At the LDA level, GaTe (No. 140) shows an atomic volume of 25.8 A^3/atom. Experiment gives GaTe (C2/m) a volume of 29.94 Å³/atom (diffraction).